First-principles data

Experiment gives undoped KThCuS3 (Cmcm) an optical gap of 2.95 eV (at an unstated temperature, by optical spectroscopy). With HSE06, we obtain for a neutral S vacancy (6-fold site) in KThCuS3 in Cmcm (36-atom cell) a calculated widest gap near the Fermi level of 1.600 eV and a calculated gap between filled and empty levels of 0.996 eV. With r²SCAN, we obtain for Lu_Sr in SrS3 (strontium trisulfide) in Aea2 (12.5% Lu) a calculated widest gap near the Fermi level of 0.951 eV and a calculated gap between filled and empty levels of 0.000 eV. Measurements on Si3N4 (amorphous) find a band gap of 5.0 eV (298 K). Calculations on β-Si3N4 in P63/m with GW (G0W0 from r2SCAN) yield a calculated widest gap near the Fermi level of 6.106 eV and a calculated gap between filled and empty levels of 6.106 eV. Calculations on a neutral H interstitial in CsVS2O8 in P-3 (36-atom cell) with HSE06 (remark: doubtful) yield a calculated widest gap near the Fermi level of 1.533 eV. Calculations on V_O× (site 4 of 4) in Ag3MnP2O8 in P-1 (42-atom cell) with DD-r2SCANH yield a calculated widest gap near the Fermi level of 2.522 eV, a calculated gap between filled and empty levels of 2.522 eV, a net spin moment of the cell of 12 μB and a largest spin moment on one atom of 3.580 μB. Calculations on Al_Zn (next to 4 Ir and 4 Zn) in TaIrZn2 in F-43m (1 in 16) with HSE06 yield a calculated widest gap near the Fermi level of 0.354 eV and a calculated gap between filled and empty levels of 0.000 eV. Experiment gives SrTiO3 (cubic perovskite, Pm-3m) a band gap of 3.25 eV. Calculations on SrTiO3 (strontium titanium trioxide) in R-3c with MGGAC yield a calculated widest gap near the Fermi level of 2.680 eV and a calculated gap between filled and empty levels of 2.680 eV. Calculations on S_Se (next to 1 Cd, 2 Hg and 1 Zn) in Cd2HgZn3Se6 in Cm (1 in 18) with evGW0@r2SCAN yield a calculated widest gap near the Fermi level of 1.429 eV and a calculated gap between filled and empty levels of 1.429 eV. With r2SCAN+D3(BJ), we obtain for Al7P5As2 in Cm a calculated widest gap near the Fermi level of 1.759 eV and a calculated gap between filled and empty levels of 1.759 eV. Calculations on ordered Si0.5Sn0.5 in C2 with HSE06 yield a calculated widest gap near the Fermi level of 0.388 eV and a calculated gap between filled and empty levels of 0.388 eV. With HSE06, we obtain for Se_Te (next to 1 Be and 3 Zn) in BeZnTe2 in Pmn21 (1 in 16) a calculated widest gap near the Fermi level of 2.690 eV and a calculated gap between filled and empty levels of 2.690 eV. Calculations on CaPdSeO6 in P312 with r2SCAN+D3(BJ) yield a calculated widest gap near the Fermi level of 2.147 eV and a calculated gap between filled and empty levels of 2.147 eV. Calculations on V_Cs× in Cs2UBr6 (dicesium uranium hexabromide) in Fm-3m (36-atom cell) with PBEsol0 (remark: doubtful) yield a calculated widest gap near the Fermi level of 1.724 eV. Calculations on V_Ge× (3-fold site) in a sheet of Ge2O3 (30-atom cell) with HSEsol yield a calculated widest gap near the Fermi level of 4.844 eV and a calculated gap between filled and empty levels of 4.844 eV. With r2SCANh, we obtain for NaNiSO4F in C2/c (remark: not the ground state) a calculated widest gap near the Fermi level of 4.639 eV, a calculated gap between filled and empty levels of 4.639 eV and a largest spin moment on one atom of 1.767 μB. With HISS, we obtain for In_Ga in GaAl3N2P2 in P3m1 (1 in 4) a calculated widest gap near the Fermi level of 0.597 eV and a calculated gap between filled and empty levels of 0.597 eV. When undoped MoO3 (orthorhombic alpha-MoO3, Pnma) is measured, the band gap is 3.2 eV. With HSE12, we obtain for P_Mo in molybdic anhydride-II (25% P) (remark: doubtful) a calculated widest gap near the Fermi level of 3.035 eV. Calculations on Sr4SnO6 in R-3c with PBE0 yield a calculated widest gap near the Fermi level of 5.447 eV and a calculated gap between filled and empty levels of 5.447 eV. Calculations on V_Ga× (site 4 of 6) in Ga6AlP6As in R3m (42-atom cell) with vdW-DF2 (remark: doubtful) yield a calculated widest gap near the Fermi level of 0.517 eV. With HSEsol, we obtain for a neutral Ge-on-Si antisite (site 6 of 8) in SnGeSi8 in P1 (30-atom cell) a calculated widest gap near the Fermi level of 0.793 eV and a calculated gap between filled and empty levels of 0.793 eV. Experiment gives undoped GeBi2Te4 (trigonal, R-3m) a band gap of 0.19 eV. Calculations on Pd_Ge in GeBi2Te4 in R-3m (1 in 4) with r2SCAN+rVV10 yield a calculated widest gap near the Fermi level of 0.381 eV and a calculated gap between filled and empty levels of 0.096 eV. When undoped Mo3Te4 (hR15, R-3) is measured, the band gap is 0 eV (a metal, no gap). Calculations on S_Te (3-fold site) in Mo3Te4 in R-3 (1 in 16) with M06-2X yield a calculated widest gap near the Fermi level of 1.513 eV. Experimentally, undoped ZnS0.5Te0.5 (alloy) has a band gap of 2.36 eV. Calculations on Bi_Te (site 2 of 3) in ordered ZnS0.5Te0.5 in Cm (1 in 9) with HSE06 yield a calculated widest gap near the Fermi level of 0.337 eV and a calculated gap between filled and empty levels of 0.000 eV. Calculations on Be_Al (site 2 of 3) in ordered Ga0.625Al0.375As in R3m (1 in 9) with HSE06 yield a calculated widest gap near the Fermi level of 1.582 eV and a calculated gap between filled and empty levels of 0.000 eV.